| crystal | symmetry | case | method | remark | calculated band gap E$_g$ [eV] | lab value |
|---|---|---|---|---|---|---|
| Pb$_2$In$_2$Se$_5$ | P$\bar{3}$m1, no. 164 | fixed Pb$_2$Bi$_2$Se$_5$ cell | HSE06 | - | 0.8 | - |
| AlB$_2$ | P6/mmm, no. 191 | +2.25% equibiaxial strain in (10$\bar{1}$0) | rSCAN | - | 0.0 | - |
| NbMoPt$_2$ | Pm, no. 6 | biaxially strained by +2% in the (001) plane, cell otherwise fixed | r²SCAN | - | 0.0 | - |
| LaCuS$_2$ | P2$_1$/c, no. 14 | -2% strain applied along the [010] axis | HSE06 | - | 2.3 | - |
| B31 NiSi | - | +1% strain applied along the [001] axis | PBEsol | - | 0.0 | unstrained NiSi (Pnma): band gap 0 eV (metallic, no gap) |
| ordered Ga$_{0.2}$In$_{0.8}$P$_{0.8}$As$_{0.2}$ | R3m, no. 160 | - | HSE03 | - | 0.7 | - |
| cubic RbZnF$_3$ | - | +2% equibiaxial strain in (110) | GW (G₀W₀@LDA) | - | 7.4 | - |
| TaZr2C3 | P-6m2 | - | PBEsol | - | 0.0 | - |
| moganite (SiO$_2$) | - | +2% strain applied along the [001] axis | r²SCAN | - | 6.5 | unstrained SiO2 (phase not stated): band gap 9.0 eV (indirect) |
| CuFePt$_2$F$_{12}$ | P$\bar{1}$, no. 2 | -0.75% strain applied along the [100] axis | AM05 | - | 0.0 | - |
| ordered Ge$_{0.25}$Si$_{0.75}$O$_2$ | Immm, no. 71 | +1.5% equibiaxial strain in (001) | HSE06@PBE | - | 5.5 | - |
| AgGaSeS | I2$_1$2$_1$2$_1$, no. 24 | -3% equibiaxial strain in (001) | PBE0@PBE | - | 2.5 | AgGaSeS (alloy, I-42d): band gap 2.33 eV (nanostructure, UV-vis absorption edge extrapolation) |
| wurtzite ZnO | P63mc | +1.5% biaxial strain in the (0001) plane | B3LYP | - | 2.9 | unstrained ZnO (wurtzite, P63mc): band gap 3.4 eV (300 K) |
| InBAsSb | Pmm2, no. 25 | - | HSE06 | - | 0.0 | - |
| zinc-blende GaAs | F$\bar{4}$3m, no. 216 | - | PBE | doubtful: the gap is so narrow that the bands may be crossed or inverted | 0.1 | band gap 1.4 eV (300 K) |
| CeHf$_3$Si$_4$ | Pm, no. 6 | +1% [100] uniaxial strain, lateral dimensions fixed | PBEsol | - | 0.0 | - |
| SnSiGe2O8 | P-1 | - | HSE06@PBE | - | 3.3 | - |
| YTaO$_4$ | P2$_1$/c, no. 14 | - | AM05 | - | 3.7 | YTaO4 (phase not stated): optical gap 5.0 eV (luminescence excitation spectrum) |
| BiSb$_3$Se$_3$Te$_3$ | R3m, no. 160 | +1.6% strain applied along the [100] axis | rVV10 | doubtful: the gap is so narrow that the bands may be crossed or inverted | 0.1 | - |
| TiSnS$_4$ | P$\bar{3}$m1, no. 164 | - | PBE+D3(BJ) | - | 0.3 | - |
| ordered Ge$_{0.5}$Si$_{0.5}$O$_2$ | Fmmm, no. 69 | - | HSE06@PBE | - | 5.8 | - |
| C | Ia-3 | +1.2% biaxial strain in the (110) plane | r²SCAN | - | 2.7 | unstrained C (diamond, Fd-3m): band gap 5.33 eV |
| Ti5AlI2 | I4/mmm | -1% uniaxial strain along [001] | LDA | - | 0.0 | - |
| WO$_3$ | P$\bar{4}$2$_1$m, no. 113 | - | r²SCAN | - | 1.5 | WO3 (monoclinic, P21/c): band gap 2.8 eV |